We ran EV93 on Rb₂VF₄ (I4/mmm) (-1% biaxial strain parallel to (001)) and found that its magnetic moment per atom is 0.00 μB per atom.

We ran PBEsol on VNi₂Ga (P4/mmm) and found that its ρ × λ (directional average) is 6.798 10⁻¹⁶ Ω m², its in-plane ρλ product is 6.439 10⁻¹⁶ Ω m², its out-of-plane (c-axis) ρλ product is 7.650 10⁻¹⁶ Ω m², its ν_VRH is 0.329, its longitudinal acoustic velocity (polycrystalline average) is 5.988 km s⁻¹ and its polycrystalline transverse sound velocity is 3.022 km s⁻¹.

We ran PET-OMat-S (machine-learned potential) on Ag₅Ge (C2/m) (remark: without LO-TO splitting) and found that its maximum zone-center phonon frequency (no LO-TO splitting) is 155 1/cm.

When TiSi₂C₃ (P3m1) is calculated with MACE-MPA-0 (machine-learned potential) (remark: without LO-TO splitting), the maximum zone-center phonon frequency (no LO-TO splitting) is 722 1/cm.

When AgCuSn₂ (P4/mmm) is calculated with HSE06, the calculated Eg is 0.00 eV.

We ran r²SCAN+D3(BJ) on c-BP (-1.2% biaxial strain parallel to (111)) and found that its strain energy is 5.479 meV/atom and its average in-plane stress (tensile positive) is -5.969 GPa.

When CaZn₂GaSi (I4̄m2) is calculated with SevenNet-0 (machine-learned potential), the wavenumber of the lowest-lying optical phonon at the Brillouin zone centre (negative if imaginary) is 55.42 1/cm.

We ran AM05 on HfCo2Ga (Fm-3m) (-2% uniaxial strain along [111]) and found that its magnetic moment per atom is 0.23 μB per atom. As measured, unstrained HfCo2Ga (Fm-3m) has a saturation moment per atom of 0.15 μB.

When L12 FePd₃ is calculated with r²SCAN, the DOS within ~0.4 eV of EF is 0.707 states/eV per atom, the electron spin polarization in an energy window around EF is -46.11 %, the highest Γ-point phonon frequency of the simulation cell is 256.2 1/cm and the maximum local spin moment is 3.575 μB. As measured, it has an ordered moment of 2.72 μB (Cu3Au type, for Fe, ordered state).

We ran r²SCAN+D3(BJ) on ordered W₀.₅Mo₀.₅S₂ (P6̄m2) (+4.5% biaxial strain parallel to (0001)) and found that its a-axis length is 3.311 Å, its lattice parameter c is 12.16 Å, its ρ is 5.865 g/cc, its mean NN distance is 2.438 Å, its shortest S–neighbor distance in the first coordination shell is 2.437 Å and its maximum distance from S to its first-shell neighbors is 2.440 Å.

We ran WC on Y₄Ir₂AgAuC₂ (I4/mmm) and found that its calculated Eg is 0.00 eV.

We ran r²SCAN on Zr6C2O (P-31m) and found that its ΔEf is -1.14 eV atom⁻¹.

When SrIn₂SnO₆ (R3) is calculated with r²SCAN+D3(BJ), the average electronic part of the relative permittivity is 4.109, the mean long-wavelength refractive index is 2.027 and the double refraction (ne − no) is -0.048.

We ran r²SCAN on Be₂SnSiP₄ (I4̄) (+2% biaxial strain parallel to (001)) and found that its a-axis length is 5.367 Å, its lattice parameter c is 10.38 Å, its ρ is 3.207 g/cc, its mean NN distance is 2.248 Å, its shortest P–neighbor distance in the first coordination shell is 2.191 Å and its maximum distance from P to its first-shell neighbors is 2.504 Å.

When ordered Ba₀.₅Sr₀.₅I₂ (R3̄m) is calculated with r²SCAN, the ε(0) is 9.0.

We ran LDA on Ca3GaO (Pm-3m) (+0.8% biaxial strain in the (001) plane) (remark: doubtful: the k-mesh, or the interpolation on it, may be too coarse; without LO-TO splitting) and found that its maximum zone-center phonon frequency (no LO-TO splitting) is 353 1/cm.

When InGa₂AlN₂As₂ (Pm) is calculated with r²SCAN, the wavenumber of the lowest-lying optical phonon at the Brillouin zone centre (negative if imaginary) is 56.18 1/cm.

When Na4BaP2 (R-3m) is calculated with TASK, the electron band mass is 0.29 m_e.

When SnGe7C4 (P3m1) (-0.5% uniaxial strain along [11-20]) is calculated with PBEsol, the DOS within ~0.4 eV of EF is 0.172 states/eV per atom, the strain energy is 0.238 meV/atom and the longitudinal stress in uniaxial tension (+) or compression (−) is -0.905 GPa.

We ran r²SCAN-L on NaInSe₂ (P6̄m2) and found that its volume per atom is 26.2 Å³ per atom. When NaInSe2 (R-3m) is measured, the volume is 23.79 Å³/atom (diffraction).

When La₂ZnIn₃ (Cm) is calculated with HSE06 (remark: doubtful: it includes the strain energy of another functional's geometry), the ΔEf is -0.60 eV atom⁻¹.

When Cr₂MoRh₉ (P3̄m1) is calculated with optB88-vdW, the DOS within ~0.4 eV of EF is 0.990 states/eV per atom, the electron spin polarization in an energy window around EF is 31.25 % and the maximum local spin moment is 2.082 μB.

When PbSi₄O₉ (C2) is calculated with r²SCAN, the volume per atom is 11.1 Å³ per atom.

We ran PBEsol+SOC on CeCo₂P₂ (I4/mmm) and found that its DOS within ~0.2 eV of EF is 0.879 states/eV per atom, its maximum local spin moment is 0.645 μB and its maximum absolute site-resolved orbital moment m_orb is 0.078 μB.